1. AlRu in P4/mmm: HSE theoretical energy gap 0.0 eV [measured: AlRu (Pm-3m): band gap = 0 eV (metallic, no gap)]
2. Ti₃S₂Se₄ in P3̄m1: HSE12s theoretical energy gap 0.0 eV